First-principles data

GGA-PBEsol run on CuGeF6 (P-1), under biaxial strain of -1% in the (001) plane (remark: without LO-TO splitting) finished: top zone-centre optical mode = 639 1/cm
r²SCAN run on Li2ThSr2S5 (C2/m) (remark: without LO-TO splitting) finished: top zone-centre optical mode = 399 1/cm
r²SCAN run on GaIn3SeS3 (Pm), under biaxial strain of -1% in the (001) plane (remark: without LO-TO splitting) finished: top zone-centre optical mode = 343 1/cm
r²SCAN run on NiAs-type MgTe (P63/mmc), under biaxial strain of +1.5% in the (11-20) plane (remark: without LO-TO splitting) finished: top zone-centre optical mode = 300 1/cm
MACE-MPA-0 (machine-learned potential) run on PdKRbC2 (P3m1) (remark: without LO-TO splitting) finished: top zone-centre optical mode = 1837 1/cm; vs experiment: PdKRbC2 (alloy, P-3m1): highest zone-centre phonon = 1842 cm⁻¹ (Raman)
SevenNet-0 (machine-learned potential) run on TlRh2CaGe (I4mm), pressurized to 5 GPa (remark: without LO-TO splitting) finished: top zone-centre optical mode = 271 1/cm
r²SCAN run on GaAlZn3CdNa2S8 (P1), lattice fixed to that of Ag2CdZn3AlGaS8 (remark: without LO-TO splitting) finished: top zone-centre optical mode = 465 1/cm
Stillinger-Weber (force field) run on ordered Cd0.6Hg0.4S (R3m) (remark: without LO-TO splitting) finished: top zone-centre optical mode = 378 1/cm
GGA-PBEsol run on ZnZrMg (P4/nmm), under biaxial strain of +1.2% in the (001) plane (remark: without LO-TO splitting) finished: top zone-centre optical mode = 237 1/cm
GGA-PBEsol run on CuZn3Te4 (P-43m) (remark: without LO-TO splitting) finished: top zone-centre optical mode = 188 1/cm
GGA-PBEsol run on Be5STe4 (R3m), +1% biaxial strain in the (10-10) plane (remark: without LO-TO splitting) finished: top zone-centre optical mode = 580 1/cm
PET-OMat-S (machine-learned potential) run on AlIrZrMg (F-43m) (remark: without LO-TO splitting) finished: top zone-centre optical mode = 323 1/cm
SevenNet-0 (machine-learned potential) run on PtTa5 (C2/m) (remark: without LO-TO splitting) finished: top zone-centre optical mode = 133 1/cm
MACE-MPA-0+D3(BJ) (machine-learned potential) run on CuCsSe (Cmcm), uniaxial [100] strain of +2.4%, laterally clamped (remark: without LO-TO splitting) finished: top zone-centre optical mode = 322 1/cm
HISS run on alpha′-InAg3 (Pm-3m), shear strain of +2.25% between the [001] and [110] directions (remark: without LO-TO splitting) finished: top zone-centre optical mode = 150 1/cm
GGA-PBEsol run on Au2GaSb (R3m) (remark: without LO-TO splitting) finished: top zone-centre optical mode = 148 1/cm